{"compound": "tetragonal Bi1 Ca3 O7 V1", "space_group": "I4mm, no. 107", "method": "MACE-MPA-0 (machine-learned potential)", "volume [Å³ per atom]": 14.3}
{"compound": "hexagonal ordered In0.5Ga0.5N", "space_group": "P63mc, no. 186", "system": "under 2 GPa pressure", "method": "SevenNet-0 (machine-learned potential)", "volume [Å³ per atom]": 12.9}
{"compound": "Mg5ZnO6", "space_group": "C2/m", "system": "+1.5% biaxial strain in the (010) plane", "method": "SevenNet-l3i5 (machine-learned potential)", "volume [Å³ per atom]": 9.9}
{"compound": "Mo1 S2", "system": "two-dimensional crystal, under an in-plane biaxial strain of -2.4%", "method": "HSE06@PBE", "computed smallest direct gap [eV]": 2.702}
{"compound": "monoclinic Mo2 Re2 S5 Se3", "space_group": "Pm, no. 6", "system": "uniaxially strained by -0.8% along [010]", "method": "PBE+D3(BJ)", "longest distance from Mo to its first shell of neighbours [Å]": 2.580, "mean transverse strain [%]": 0.201}
{"compound": "tetragonal O9 Pb3 Ru2 Sn1", "space_group": "P4/mmm, no. 123", "method": "PBEsol", "largest spin moment on one atom [μB]": 1.206}
{"compound": "rhombohedral ordered Mg0.5Zn0.5O", "space_group": "R-3m, no. 166", "method": "PBE", "energy of formation [eV per atom]": -1.94}
{"compound": "tetragonal ordered CdSe0.8Te0.2", "space_group": "I-4m2, no. 119", "method": "PET-MAD-S 1.6 (machine-learned potential)", "remark": "without LO-TO splitting", "top optical phonon [cm⁻¹]": 190}
{"compound": "hexagonal Co1 Rh1", "space_group": "P-6m2, no. 187", "method": "MACE-MPA-0 (machine-learned potential)", "volume [Å³ per atom]": 12.9}
{"compound": "Ga1 In5 S6", "system": "two-dimensional crystal", "method": "r2SCAN", "remark": "doubtful", "ionization potential [eV]": 6.65}
{"compound": "Te2 W1", "system": "two-dimensional crystal, under an in-plane biaxial strain of +0.75%", "method": "SCAN", "mean electron mass [electron masses]": 0.26}
{"compound": "NbMoN2", "space_group": "P-3m1", "method": "PW91", "density of states within about 0.2 eV of the Fermi level [states/eV per atom]": 0.386, "mean Fermi velocity [10⁵ m/s]": 6.126}
{"compound": "rhombohedral As1 Fe4 Hf2 In1", "space_group": "R-3m, no. 166", "method": "PBE", "density [g/cm³]": 11.19, "mean distance to the nearest neighbour [Å]": 2.555, "lattice constant a [Å]": 4.336, "lattice constant c [Å]": 21.05, "mean distance from the Hf site to its 14 nearest neighbours [Å]": 2.824}
{"compound": "cotunnite-type CaH2", "space_group": "Pnma, no. 62", "method": "HSE06@PBE", "computed smallest direct gap [eV]": 5.032}
{"compound": "Nb2 Pd1 Te6", "system": "two-dimensional crystal, under an in-plane biaxial strain of -0.75%", "method": "rev-vdW-DF2", "density of states within about 0.2 eV of the Fermi level [states/eV per atom]": 0.282, "energy relative to the unstrained cell [meV/atom]": 1.016, "mean in-plane stress, positive in tension [N/m]": -0.505}
{"compound": "Ca4NSbBr2", "space_group": "I-4m2", "system": "at 3 GPa", "method": "PBEsol", "change in volume [%]": -6.410}
{"compound": "PbAl2SnO6", "space_group": "Fm-3m", "system": "on the lattice of PbV2SnO6", "method": "PBEsol", "mean distance to the nearest neighbour [Å]": 2.081, "mean distance from the Al site to its 6 nearest neighbours [Å]": 1.922}
{"compound": "rhombohedral Ga1 In1 O3", "space_group": "R32, no. 155", "system": "+0.5% (0001) biaxial strain", "method": "PET-OMat-S (machine-learned potential)", "volume [Å³ per atom]": 11.7, "lab value": "unstrained Ga1 In1 O3 (P63/mmc): volume = 11.42 Å³/atom (diffraction)"}
{"compound": "hexagonal Fe2 Sb1 Te1", "space_group": "P-6m2, no. 187", "system": "uniaxially strained by +0.8% along [0001]", "method": "HSE06", "net moment [μB per atom]": 1.12}
{"compound": "orthorhombic Ni1 Ru3", "space_group": "Cmc21, no. 36", "method": "PBE", "volume [Å³ per atom]": 13.1}
{"compound": "tetragonal Co6 Mn1 Pt1", "space_group": "P4/mmm, no. 123", "system": "+1.5% (100) biaxial strain", "method": "LDA", "net moment [μB per atom]": 1.05}
{"compound": "γ-Y2Si2O7", "space_group": "P21/c", "method": "r²SCAN+rVV10", "transverse speed of sound in a polycrystal [km/s]": 4.008, "elastic Debye temperature [K]": 570.1}
{"compound": "trigonal ordered WS1.75Se0.25", "space_group": "P3m1, no. 156", "method": "r2SCAN", "hole mass (harmonic mean over directions) [m_e]": 0.849}
{"compound": "tetragonal Al3 Ru1 W1", "space_group": "I4mm, no. 107", "method": "r2SCAN", "density of states within about 0.2 eV of the Fermi level [states/eV per atom]": 0.670}
{"compound": "Ga2AlBN4", "space_group": "Pm", "method": "vdW-DF", "computed band gap [eV]": 3.20}
{"compound": "BaInCoO4", "space_group": "P212121", "method": "PBE+U", "lattice constant a [Å]": 5.869, "lattice constant b [Å]": 6.493, "lattice constant c [Å]": 12.90}
{"compound": "CaCH2O3Cl", "space_group": "C2/m", "method": "HSE06@PBE", "computed smallest direct gap [eV]": 5.402}
{"compound": "Ba2FeTeO6", "space_group": "I4/mmm", "method": "PBEsol", "volume [Å³ per atom]": 13.6}
{"compound": "trigonal Cu7 In4 Ni1", "space_group": "P-3m1, no. 164", "system": "under 12 GPa pressure", "method": "revTPSS", "computed band gap [eV]": 0.00}
{"compound": "Lu3Mn3Ga2Si", "space_group": "P-6", "method": "PBEsol", "density of states within about 0.2 eV of the Fermi level [states/eV per atom]": 0.907, "spin polarisation near the Fermi level [%]": -45.08, "largest spin moment on one atom [μB]": 2.540}
{"compound": "δ-TiN", "method": "GFN1-xTB (tight binding)", "remark": "without LO-TO splitting", "top optical phonon [cm⁻¹]": 286}
{"compound": "monoclinic Ni1 Pd2 Si4 Ti1", "space_group": "Pm, no. 6", "method": "r2SCAN", "remark": "doubtful: it includes the strain energy of another functional's geometry", "energy of formation [eV per atom]": -0.42}